Computed values

compound	symmetry	system	functional	atomic volume [Å³/atom]	measured
trigonal Sr₃SnSe	#156	-	PBE	40.7	-
SnGe9	Imm2	-0.8% uniaxial strain along [001]	PBEsol	23.8	-
cubic perovskite BaZrO₃	-	+1% uniaxial strain along [111]	MACE-MPA-0 (machine-learned potential)	15.5	unstrained BaZrO3 (Pm-3m): volume = 14.73 Å³/atom (diffraction)
tetragonal Sr₂SnZrO₆	#123	-	rigid-ion Morse (force field)	14.0	-